Simulation summary

SnPt$_{2}$S$_{6}$ (P-3m1) (-1% biaxial strain in the (0001) plane) was studied in PBE+D3(BJ), where its lattice strain Δd/d$_{0}$ of the (0001) planes equals 1.485 %. Within WC, ZrNbNi$_{2}$Si$_{4}$ (Pmmm) is found to have a N(E) within ~0.2 eV of E$_{F}$ of 0.879 states/eV per atom. K2AgBi (Cmcm) (-1.5% uniaxial strain along [100]) was studied in PBEsol, where its conduction-band effective mass equals 0.17 m_e. TiVO3 (R-3) (+2% biaxial strain in the (11-20) plane) was studied in PBE, where its c equals 14.34 angstrom, its crystal density equals 4.614 g cm⁻³, its average distance from each atom to its closest neighbor equals 1.963 angstrom, its minimum first-shell coordination distance d$_{min}$ of V equals 2.067 angstrom, its maximum first-shell V–neighbour separation r$_{max}$ equals 2.102 angstrom and its lattice strain Δd/d$_{0}$ of the (11-20) planes equals -1.998 %. Within PBEsol, Al$_{3}$Ta$_{3}$N$_{8}$ (Pm) (on the lattice of Al3V3N8) is found to have a calculated E$_{g}$ of 1.31 eV. c-boron phosphide was studied in WC, where its G$_{H}$ equals 163.5 GPa, its Hill Young's modulus E$_{H}$ equals 371.4 GPa, its elastic modulus C$_{11}$ equals 347.3 GPa, its elastic modulus C$_{12}$ equals 81.24 GPa and its elastic modulus C$_{44}$ equals 187.7 GPa. When BP (F-43m) is measured, the shear modulus is 136 GPa, the Young's modulus is 324 GPa, the C11 is 315 GPa (zincblende), the C12 is 100 GPa (293 K) and the C44 is 190 GPa (single crystal, picosecond interferometry at room temperature). Within PBE, SnSi$_{7}$ (Pm) (-1.5% biaxial strain in the (001) plane, other dimensions held) is found to have an elastic strain energy of 5.899 meV per atom and a direction-averaged in-plane stress σ$_{ip}$ (positive for tension) of -2.943 GPa. epsilon-FeSi (P213) (+2% biaxial strain in the (111) plane) was studied in TPSS, where its V/N equals 11.0 Å3/atom. SnZr$_{2}$SiO$_{8}$ (Cmm2) was studied in PBE, where its conduction-band effective mass equals 1.42 m_e. Within MACE-MPA-0 (machine-learned potential), Al$_{2}$NP (R3m) (+1.5% biaxial strain in the (0001) plane) is found to have a V/N of 15.5 Å3/atom. Within PBEsol, Li$_{4}$NBr (P-43m) is found to have a V/N of 20.2 Å3/atom. Within rigid-ion Morse (force field), Cu$_{2}$ZnSnO$_{4}$ (P-3m1) (remark: without LO-TO splitting) is found to have a highest optical phonon frequency at Γ of 1012 cm^-1. Co2PF (R-3m) (at 6 GPa) was studied in LDA, where its V/N equals 9.5 Å3/atom. Within r2SCAN, Zn$_{2}$HfGeO$_{6}$ (R3) (at 4 GPa) is found to have a calculated E$_{g}$ of 3.92 eV. Within MS2, SiGeO$_{4}$ (Pmn2$_{1}$) is found to have a conduction-band effective mass of 0.34 m_e. A 2D sheet of indium monosulfide (+0.75% uniaxial strain in its plane, at right angles to a shortest lattice vector) was studied in PBEsol, where its electron affinity χ equals 4.79 eV. Within PBE, BiInS$_{2}$Te (Imm2) (at 1 GPa) is found to have a V/N of 34.0 Å3/atom. Within PBE+D3(BJ), zirconium trichloride (P6$_{3}$/mcm) (-1% biaxial strain in the (11-20) plane) is found to have a lattice strain Δd/d$_{0}$ of the (11-20) planes of 0.478 %. InAl$_{3}$O$_{6}$ (Cm) was studied in r2SCAN (remark: doubtful: it includes the strain energy of another functional's geometry), where its E$_{f}$ equals -2.83 eV atom⁻¹. Within r2SCAN, GeHfO$_{4}$ (P2$_{1}$/c) is found to have an incompressibility of 233 GPa. Measurements on GeHfO4 (I41/a) find a bulk modulus of 242 GPa (high-pressure angle-dispersive powder X-ray diffraction). Within SevenNet-l3i5 (machine-learned potential), L12 Cu$_{3}$Pd is found to have an E$_{f}$ of -0.11 eV atom⁻¹. In$_{3}$AlO$_{6}$ (R3) (+2% biaxial strain in the (10-10) plane) was studied in HSE06@PBE, where its calculated E$_{g}$ equals 3.33 eV. Within PBE+D3, MgAg$_{2}$In (Fm-3m) (-1.5% uniaxial strain along [111]) is found to have an elastic strain energy of 1.599 meV per atom and an applied uniaxial stress (σ > 0 for tension) of -1.777 GPa. Within PBE+D3(BJ), InGaPSb (R3m) is found to have a V/N of 27.1 Å3/atom. KTi2VF10 (Fdd2) was studied in r2SCAN, where its maximum local spin moment equals 2.570 Bohr magnetons. Within PBEsol, TiNbGe$_{2}$ (Cmmm) (+1.2% shear strain between [010] and [001]) is found to have a N(E) within ~0.2 eV of E$_{F}$ of 0.534 states/eV per atom, an elastic strain energy of 0.230 meV per atom and a tangential stress of 0.405 GPa. LiYPCl (R3m) (+2.25% biaxial strain in the (0001) plane) was studied in GW (G0W0@PBE), where its calculated direct band gap equals 3.402 eV. Within HSE06+D3(BJ), Y2Sc3AlN6 (C2/m) (at 15 GPa) is found to have a calculated direct band gap of 1.997 eV. B2 CdAu was studied in PET-OMat-S (machine-learned potential), where its V/N equals 19.5 Å3/atom. Measurements on it find a volume of 18.30 Å³/atom (diffraction). SrAl2HfO6 (R32) was studied in PBEsol (remark: doubtful: it includes the strain energy of another functional's geometry), where its E$_{f}$ equals -3.13 eV atom⁻¹. ScGa3N4 (Pm-3m) (+1.5% biaxial strain in the (110) plane, other dimensions held) was studied in PBEsol, where its min. optical phonon freq. at Γ (imag. as negative) equals 67.82 cm^-1. Pb$_{2}$HfTiO$_{6}$ (Pmm2) was studied in PBE, where its V/N equals 14.0 Å3/atom.